Simulation summary

Within DFT-r2SCAN, FrRb2Ag3Bi2 (R-3m) (remark: without LO-TO splitting) is found to have a highest phonon wavenumber at q = 0 (without LO–TO splitting) of 171 cm-1. antifluorite magnesium silicide (-1.2% strain applied along the [001] axis) was studied in DFT-r2SCAN, where its strain energy equals 1.174 meV/atom and its uniaxial stress (+ tensile, − compressive) equals -1.489 GPa. MgZr6Al (P4/mmm) was studied in DFT (LDA), where its cell volume per atom equals 20.4 Å³/atom. Within DFT-r2SCAN, YRuIn5 (P4/mmm) is found to have a theoretical density of 7.926 g/cm³, a mean distance to the closest neighbouring atom of 2.884 Å, a length of lattice vector a of 4.616 Å, a cell length c of 7.514 Å and a mean Y-site bond distance (CN = 12) of 3.251 Å. Within SevenNet-0+D3(BJ) (machine-learned potential), LiSr2PO (P4/mmm) is found to have a bulk modulus B_0 of 59 GPa. Within LDA (VWN), infinite-layer SrCuO2 (P4/mmm) ((001) biaxial strain, ε = +1.6%) is found to have a DOS within ~0.2 eV of E_F of 0.192 states/eV per atom and an avg. Fermi velocity v_F of 6.405 10⁵ m/s. Within PBEsol+SOC, Pd2PtAu (P4/mmm) is found to have a lowest q = 0 optical phonon frequency ν_opt (minus sign if imaginary) of 77.46 cm-1. Within DFT (LDA), ordered LiIn0.5Al0.5Se2 (I-4) is found to have a heat of formation of -0.96 eV/atom. Within DFT-PBEsol, W2Mo4RuRh (Pmmm) is found to have a Debye temperature from elastic wave velocities of 394.7 K. Measurements on AlP (F-43m) find a band gap of 2.45 eV (300 K, indirect absorption edge). Within DFT-HSE06, aluminum phosphide (AlP) (P42/mnm) is found to have a calculated energy band gap of 2.51 eV. Within mBEEF, Cu2InAlS4 (I-42m) is found to have an effective mass of electrons of 0.23 m0. Within DFT-PBEsol, LiIrSe2 (R-3m) ((11-20) biaxial strain, ε = -3%) is found to have a calculated energy band gap of 0.50 eV. Within DFT (LDA), MoB2 (Pmmn) is found to have a DOS within ~0.2 eV of E_F of 0.191 states/eV per atom. MgAc2O4 (I4/mmm) was studied in DFT-PBEsol, where its C13 equals 95.89 GPa, its C33 equals 251.6 GPa, its C44 equals 77.06 GPa, its ν (Hill average) equals 0.263, its v_L (polycrystal) equals 5.258 km s⁻¹ and its polycrystalline shear wave velocity equals 2.980 km s⁻¹. Li3UO4 (I4/mmm) was studied in DFT-r2SCAN, where its lowest q = 0 optical phonon frequency ν_opt (minus sign if imaginary) equals 167.8 cm-1. zinc blende manganese mononitride was studied in DFT-HSE06, where its calculated energy band gap equals 0.45 eV. Ta2MoN3 (R32) (-1% uniaxial strain along [0001]) was studied in DFT-PBEsol, where its lowest q = 0 optical phonon frequency ν_opt (minus sign if imaginary) equals 203.4 cm-1. Within DFT (LDA), NbCoCuAl (F-43m) is found to have a v_L (polycrystal) of 6.031 km s⁻¹, a polycrystalline shear wave velocity of 2.721 km s⁻¹ and a Debye temperature from elastic wave velocities of 390.6 K. Ga2AlP2As (P-3m1) (3 GPa) was studied in DFT-PBEsol, where its length of lattice vector a equals 3.566 Å, its cell length c equals 9.020 Å, its theoretical density equals 5.070 g/cm³, its mean distance to the closest neighbouring atom equals 2.523 Å, its minimum distance from Ga to its nearest neighbors equals 2.496 Å and its maximum first-shell bond length around gallium equals 2.645 Å. Within DFT-PBEsol, K2ZnPbO4 (P2/m) is found to have a heat of formation of -1.30 eV/atom. BaSb (C2/m) was studied in DFT-PBEsol (remark: without LO-TO splitting), where its highest phonon wavenumber at q = 0 (without LO–TO splitting) equals 167 cm-1. Within CAM-B3LYP, ordered Sc0.5In0.25Ga0.25N (R3m) is found to have a calculated energy band gap of 5.46 eV. Within DFT-PBEsol, In2Ga2Al2SbAs5 (P1) is found to have an effective mass of electrons of 0.04 m0. Within DFT-PBEsol, Ir3Zn (I4/mmm) is found to have a Debye temperature from elastic wave velocities of 373.0 K. GeC (P-6m2) (-1% biaxial strain in the (0001) plane) was studied in DFT (LDA), where its strain energy equals 4.466 meV/atom and its average in-plane stress (σ_xx + σ_yy)/2 (tensile > 0) equals -5.318 GPa. TaPd2In (P4/mmm) was studied in DFT-PBEsol, where its calculated energy band gap equals 0.00 eV. Within vdW-DF-C09, Ti4WMo3C4 (R3m) is found to have a DOS within ~0.4 eV of E_F of 0.725 states/eV per atom. Sc4Ga3N7 (R-3m) was studied in DFT-r2SCAN, where its effective mass of electrons equals 0.35 m0. ordered Cs2SiAs1.5P0.5 (Cm) was studied in DFT-HSE06, where its heat of formation equals -0.54 eV/atom. Within DFT-HSE06, SrAg2Si2 (I4/mmm) (lattice fixed to that of SrAg2Zn2) is found to have a DOS within ~0.2 eV of E_F of 0.304 states/eV per atom. Within DFT-HSE06, Ca6TiS8 (Fm-3m) is found to have a calculated minimum direct band gap of 2.569 eV. Sr4SnSe5 (R-3m) was studied in DFT (LDA), where its hole effective mass (harmonic mean over directions) equals 0.541 m0.